Calculated properties

When CsNaLi2Te2 (P4mm) is calculated with r2SCAN, the computed VBM–CBM gap is 2.29 eV.
When As2BaCu4 (Cmmm) ((100)-plane biaxial strain: -1.2%) is calculated with MS-PBEl, the computed VBM–CBM gap is 0.00 eV.
When AgNaO2 (C2/c) is calculated with evGW0@r2SCAN, the computed VBM–CBM gap is 3.55 eV.
We ran HSE06 on MgZnO2 (I41/amd) and found that its computed VBM–CBM gap is 3.70 eV. In experiments on Mg0.5Zn0.5O (alloy), the band gap is 4.5 eV (film).
We ran HSE06+D3(BJ) on PtS8SnZr2 (P3m1) (at the lattice parameters of Zr2SnPtSe8) and found that its computed VBM–CBM gap is 1.50 eV.
When SrZnO2 (R-3m) (at 6 GPa) is calculated with HSE06, the computed VBM–CBM gap is 4.01 eV. Measurements on SrZnO2 (Pnma) find a band gap of 3.95 eV (nanostructure, optical absorption edge).
We ran HSE06 on YCu2Ga2 (I4/mmm) and found that its computed VBM–CBM gap is 0.00 eV.
We ran HISS on Al3Co4In3Ni2 (I4/mmm) and found that its computed VBM–CBM gap is 0.00 eV.
We ran rVV10 on PtS2Se2Ti (P-3m1) (at a pressure of 4.5 GPa) and found that its computed VBM–CBM gap is 0.00 eV.
When ordered Ta0.5Nb0.5W (C2/m) is calculated with HSE06, the computed VBM–CBM gap is 0.00 eV.
We ran HSE12s on Au3Pt (P4/mmm) and found that its computed VBM–CBM gap is 0.00 eV.
We ran GW (G0W0 from r2SCAN) on Cd3S2Te2Zn (Pmm2) and found that its computed VBM–CBM gap is 1.47 eV.
When SnBrI (C2/m) (on the lattice of PbBrI) is calculated with LDA, the computed VBM–CBM gap is 1.63 eV.
We ran HSE06 on AgBa2Cu3O4 (C2/m) and found that its computed VBM–CBM gap is 2.87 eV.
When scheelite GeO4Zr ((001) biaxial strain, ε∥ = +1.5%, ε⊥ = 0) is calculated with HSE06, the computed VBM–CBM gap is 5.59 eV.
When In4GaP4As (I-4m2) (at 1 GPa) is calculated with HSE06, the computed VBM–CBM gap is 1.32 eV.